Calculated properties

compound; symmetry; system; method; average volume per atom [A^3/atom]; lab value
HfSiV; #139; spin polarisation off; DFT (r2SCAN); 16; -
Sr3Cu2Sc2O5S2; I4/mmm; -; r²SCAN+rVV10; 15; volume = 15.42 Å³/atom (diffraction)